DFT results

At the SevenNet-0 (machine-learned potential) level, Ta3Mo3N4 (P4mm) (remark: without LO-TO splitting) shows an ω_max(Γ) of 557 cm-1.
According to MEAM (force field), zincblende AlN (remark: without LO-TO splitting) has an ω_max(Γ) of 805 cm-1. Measurements on AlN (F-43m) find a highest zone-centre phonon of 646 cm⁻¹ (film, infrared spectroscopic ellipsometry).
At the SevenNet-0 (machine-learned potential) level, Li2Pt4BiAsO8 (P4mm) (remark: without LO-TO splitting) shows an ω_max(Γ) of 577 cm-1.
At the GFN1-xTB (tight binding) level, Mo4Se7Te (Pm) (remark: doubtful: it relaxed to a cell whose proportions differ from the given one's by over 8%; without LO-TO splitting) shows an ω_max(Γ) of 293 cm-1.
At the optB88-vdW level, SrGa2 (P6/mmm) (-4.5% uniaxial strain along [1-100], other dimensions held) (remark: without LO-TO splitting) shows an ω_max(Γ) of 248 cm-1.
At the DFT (PBE) level, ZrN (P63/mmc) (-1% biaxial strain in the (0001) plane) (remark: without LO-TO splitting) shows an ω_max(Γ) of 619 cm-1.
At the DFT (LDA) level, Sn3SiC4 (P-43m) (+1.6% biaxial strain in the (001) plane, other dimensions held) (remark: without LO-TO splitting) shows an ω_max(Γ) of 674 cm-1.
At the DFT (PBE) level, hexagonal WC (P-6m2) (remark: without LO-TO splitting) shows an ω_max(Γ) of 609 cm-1.
According to MACE-MPA-0 (machine-learned potential), Fe2IrPd (P4/mmm) (remark: not the ground state; without LO-TO splitting) has an ω_max(Γ) of 231 cm-1.
At the SevenNet-0+D3(BJ) (machine-learned potential) level, Ca2HfSnO6 (P4/mmm) (remark: without LO-TO splitting) shows an ω_max(Γ) of 822 cm-1.
According to PET-MAD-S 1.6 (machine-learned potential), Cu3N (Pm-3m) (-2.4% uniaxial strain along [001]) (remark: without LO-TO splitting) has an ω_max(Γ) of 780 cm-1. In experiments on Cu3N (cubic anti-ReO3, Pm-3m), the highest zone-centre phonon is 629.1 cm⁻¹ (film, FTIR reflectivity and transmissivity).
According to r2SCAN+D4, Mg3Zn2CdSe6 (P31m) (remark: without LO-TO splitting) has an ω_max(Γ) of 297 cm-1.
At the Stillinger-Weber (force field) level, Cd2Zn2S3Se (P3m1) (remark: without LO-TO splitting) shows an ω_max(Γ) of 445 cm-1.
According to MACE-MPA-0 (machine-learned potential), Pb2ZrTiO6 (Pmm2) (remark: doubtful: it relaxed to a cell whose proportions differ from the given one's by over 8%; without LO-TO splitting) has an ω_max(Γ) of 739 cm-1.
According to DFT (PBEsol), TiSi2O6 (C2) (remark: without LO-TO splitting) has an ω_max(Γ) of 1093 cm-1.
According to DFT (PBEsol), Na2TaNbO6 (R3) (remark: without LO-TO splitting) has an ω_max(Γ) of 922 cm-1.
At the DFT (PBE) level, NbP (P-6m2) (+0.5% biaxial strain in the (0001) plane) (remark: without LO-TO splitting) shows an ω_max(Γ) of 356 cm-1. As measured, unstrained NbP (I41md) has a highest zone-centre phonon of 391 cm⁻¹ (single crystal, Raman at room temperature).
At the DFT (r2SCAN) level, hcp Co (P63/mmc) (+1.2% biaxial strain in the (0001) plane) (remark: doubtful: the result may have an error that comes from the set-up or the analysis; without LO-TO splitting) shows an ω_max(Γ) of 121 cm-1.
According to LAK, SbTe (Fm-3m) (remark: without LO-TO splitting) has an ω_max(Γ) of 105 cm-1.
According to DFT (PBEsol), AlGaN2 (P3m1) (remark: without LO-TO splitting) has an ω_max(Γ) of 700 cm-1.
At the DFT (PBEsol) level, Fe6PtNi (P4/mmm) (remark: without LO-TO splitting) shows an ω_max(Γ) of 297 cm-1.
At the optB86b-vdW level, Be (P6_3/mmc) (+0.8% biaxial strain in the (0001) plane) (remark: without LO-TO splitting) shows an ω_max(Γ) of 681 cm-1.
According to GFN1-xTB (tight binding), AlB3N4 (Imm2) (at 4.5 GPa) (remark: without LO-TO splitting) has an ω_max(Γ) of 1475 cm-1.
At the PET-OMat-S (machine-learned potential) level, MnRu3 (R-3m) (remark: not the ground state; without LO-TO splitting) shows an ω_max(Γ) of 241 cm-1.
At the DFT (LDA) level, ZrTi (Pm-3m) (on the lattice of ZrRh) (remark: without LO-TO splitting) shows an ω_max(Γ) of 237 cm-1.
According to PET-MAD-S 1.6 (machine-learned potential), ZnLa2P2Te (P-6m2) (+1.5% biaxial strain in the (0001) plane, other dimensions held) (remark: without LO-TO splitting) has an ω_max(Γ) of 409 cm-1.
According to rigid-ion Morse (force field), GeSi3O8 (Cmmm) (+3% biaxial strain in the (010) plane, other dimensions held) (remark: without LO-TO splitting) has an ω_max(Γ) of 956 cm-1.
At the DFT (PBEsol) level, Ba4AlGa3Si4H4 (P3m1) (remark: without LO-TO splitting) shows an ω_max(Γ) of 1239 cm-1.
At the PET-MAD-S 1.6 (machine-learned potential) level, Ge3Si (R-3m) (+1.5% biaxial strain in the (0001) plane) (remark: without LO-TO splitting) shows an ω_max(Γ) of 462 cm-1.
According to DFT (PBEsol), 3C-SiC (F-43m) (remark: without LO-TO splitting) has an ω_max(Γ) of 789 cm-1. Experiment gives it a highest zone-centre phonon of 797.5 cm⁻¹ (3C (zinc blende), 292 K, FTIR reflectance).
According to PET-OMat-S (machine-learned potential), Sr2RuBiO6 (Fm-3m) (remark: not the ground state; without LO-TO splitting) has an ω_max(Γ) of 703 cm-1.
According to DFT (PBE), a free-standing 2D crystal of WMoSe4 (remark: without LO-TO splitting) has an ω_max(Γ) of 333 cm-1.